Simulation summary

crystal & symmetry & system & theory & remark & result & observed \\
\hline
In2AlP3 & P3m1 & - & DFT-PBEsol & - & m_h* (harmonic average over directions) 0.205 mₑ; arithmetic mean of the Voigt and Reuss shear moduli 35.76 GPa; VRH Young's modulus 92.11 GPa; second-order elastic constant C11 127.0 GPa; second-order elastic constant C12 48.54 GPa & - \\
hexagonal VNbC₂ & P-6m2, hexagonal & - & PET-OMat-S (machine-learned potential) & - & arithmetic mean of the Voigt and Reuss shear moduli 105.0 GPa; VRH Young's modulus 280.3 GPa; second-order elastic constant C11 461.8 GPa; second-order elastic constant C12 150.3 GPa; second-order elastic constant C13 246.2 GPa; second-order elastic constant C33 346.5 GPa & - \\
Ba2CaTeO6 & I4/m & - & DFT-PBE & - & atomic volume 15.3 A^3/atom & - \\
cubic ordered BaZr₀.₅Ti₀.₅O₃ & Fm-3m, cubic & - & DFT (r2SCAN) & doubtful: it includes the strain energy of another functional's geometry & relative energy E_rel (reference: P4/mmm structure) -18.91 meV atom⁻¹ & - \\
tetragonal YGaAl₂N₄ & P-42m, tetragonal & in the InGaAl₂N₄ lattice & DFT-PBEsol & - & calculated lowest direct bandgap 2.791 eV & - \\
monoclinic LuScSi₂O₇ & C2, monoclinic & ε_biax = +3.6% in the (100) plane & DFT (r2SCAN) & doubtful & m_h* (harmonic average over directions) 3.731 mₑ & - \\
trigonal In₃NPAs & P3m1, trigonal & - & DFT-PBEsol & - & atomic volume 22.7 A^3/atom & - \\
tetragonal ordered CoSi₀.₅Ge₀.₅ & P4/mmm, tetragonal & +2% uniaxial deformation along [110], cell otherwise fixed & DFT (r2SCAN) & - & calculated energy gap 0.00 eV & - \\
trigonal GeSi₅C₆ & P3m1, trigonal & under 4 GPa & r2SCAN+D3(BJ) & - & calculated energy gap 2.13 eV & - \\
cubic CaMgGe & F-43m, cubic & - & DFT-PBEsol & - & formation energy per atom -0.50 eV atom⁻¹ & - \\
orthorhombic ordered Hf₀.₂₅Zr₀.₂₅Ti₀.₅GeSi & C222, orthorhombic & uniaxial strain ∥ [010]: -0.75% & CHGNet 0.3.0 (machine-learned potential) & - & atomic volume 16.5 A^3/atom & - \\
trigonal Sc₃C₂F & P-3m1, trigonal & 17% unlike-species pairs, P-3m1 ordering & DFT-PBEsol & - & atomic volume 13.0 A^3/atom & - \\
HfSiC2 & R3m & +1.5% uniaxial strain along [1-100], other dimensions held & DFT-PBE & doubtful & m_e* 0.48 mₑ & - \\
PbMg5Se6 & P3m1 & - & DFT-PBE & - & atomic volume 28.8 A^3/atom & - \\
InGa5N6 & Cm & +2% uniaxial strain along [001] & DFT (r2SCAN) & - & atomic volume 12.2 A^3/atom & - \\
monoclinic ordered Ta₀.₅Nb₂.₅CN₂ & C2/m, monoclinic & +1.6% biaxial (010) strain at constant perpendicular cell length & DFT-PBE & - & mean density of states in a window of roughly ±0.4 eV centred on E_F 0.391 states/eV per atom; energy relative to the unstrained structure 11.41 meV atom⁻¹; half-trace of the in-plane stress tensor (compression negative) 10.23 GPa & - \\
tetragonal Sr₂AlTaO₆ (strontium aluminum tantalate) & P4/mmm, tetragonal & - & DFT (r2SCAN) & - & density 6.588 g/cc; average nearest-neighbour interatomic distance 2.084 angstrom; lattice constant a 3.932 angstrom; unit-cell parameter c 7.813 angstrom; average of the 6 shortest interatomic distances from the Al site 1.959 angstrom & - \\
monoclinic Zn₂HgS₂Se & Cm, monoclinic & - & DFT (LDA) & - & atomic volume 21.3 A^3/atom & - \\
trigonal ordered Cd₀.₅Zn₀.₅O & P3m1, trigonal & ε_biax = +0.75% in the (0001) plane & DFT-PBEsol & - & (0001) out-of-plane strain -0.763 % & - \\
rhombohedral ordered PdGe₀.₂₅Si₀.₇₅ & R3, rhombohedral & - & SevenNet-0 (machine-learned potential) & - & atomic volume 15.0 A^3/atom & - \\
trigonal ordered Na₀.₅Li₂.₅P & P3m1, trigonal & ε_biax = +2% in the (0001) plane & PET-OMAD-S (machine-learned potential) & - & energy relative to the unstrained structure 3.523 meV atom⁻¹; half-trace of the in-plane stress tensor (compression negative) 1.724 GPa & - \\
orthorhombic GeZrO₃ & Amm2, orthorhombic & in the GeSnO₃ lattice & HSEsol & - & calculated lowest direct bandgap 4.118 eV & - \\
h-boron nitride & - & under 1.5 GPa & PBE0 & - & calculated lowest direct bandgap 5.372 eV & BN (hexagonal (h-BN), P63/mmc): smallest direct gap = 6.45 eV (film, doped, 300 K, photocurrent excitation spectroscopy) \\
hexagonal RbAlSiO₄ & P6₃, hexagonal & +3% uniaxial deformation along [11-20], cell otherwise fixed & DFT-PBE & - & energy relative to the unstrained structure 4.041 meV atom⁻¹; stress along the uniaxial loading direction (positive for tension) 3.007 GPa & - \\